## Cd4TaNbN6 (C2)
r²SCAN results
hole effective mass m$_h$* harmonically averaged over directions: 0.776 m_0

## Pt$_2$Ni$_3$Co (P3m1)
HSEsol results
density of states within about 0.2 eV of the Fermi energy: 0.420 states/eV per atom
near-E$_F$ spin polarization: -41.30 %
max. atomic spin moment m$_s$: 2.024 μ_B

## ordered Sr$_{0.5}$Ca$_{1.5}$Bi$_3$ (C2)
MACE-MPA-0 (machine-learned potential) results
aggregate shear-wave velocity V$_S$: 1.407 km/s
Debye temperature Θ$_D$ from the average sound velocity: 144.2 K

## KFrF$_2$ (R$\bar{3}$m), (0001) biaxial strain, ε = -3.6%
r²SCAN results
strain along the (0001) plane normal: 3.612 %

## zircon-type ScPO$_4$ (I4$_1$/amd)
r2SCAN+rVV10 results
calculated energy gap: 5.24 eV
experiment: band gap 7.2 eV

## ordered Ge$_{0.3}$Si$_{0.7}$ (R3m), (0001) biaxial strain, ε = -0.75%
MACE-MPA-0 (machine-learned potential) results
volume per atom: 21.0 Å3/atom

## Pd3Te2 (R32)
MS-B86bl results
formation enthalpy: -0.45 eV/atom

## Co$_3$Ni$_2$Ag (P4/mmm)
EAM (force field) results
remark: doubtful: it relaxed to a cell whose proportions differ from the given one's by over 8%
volume per atom: 12.1 Å3/atom